{"compound": "B2 ScAg", "space_group": "Pm3̄m", "method": "DFT-r2SCAN", "enthalpy of formation [eV atom⁻¹]": -0.27, "experimental value": "formation enthalpy = -52.5 kJ/mol"}
{"compound": "Ti2InC", "space_group": "P63/mmc", "method": "r2SCAN, from the optical spectrum", "plasma frequency of the conduction electrons [eV]": 3.62}
{"compound": "YMoN2", "space_group": "Pnma", "system": "(103) surface", "method": "DFT-r2SCAN", "surface energy γ [J/m²]": 1.79}
{"compound": "CuHgS₂", "space_group": "I4̄2d", "method": "DFT-r2SCAN", "G-modulus [GPa]": 17, "E [GPa]": 48}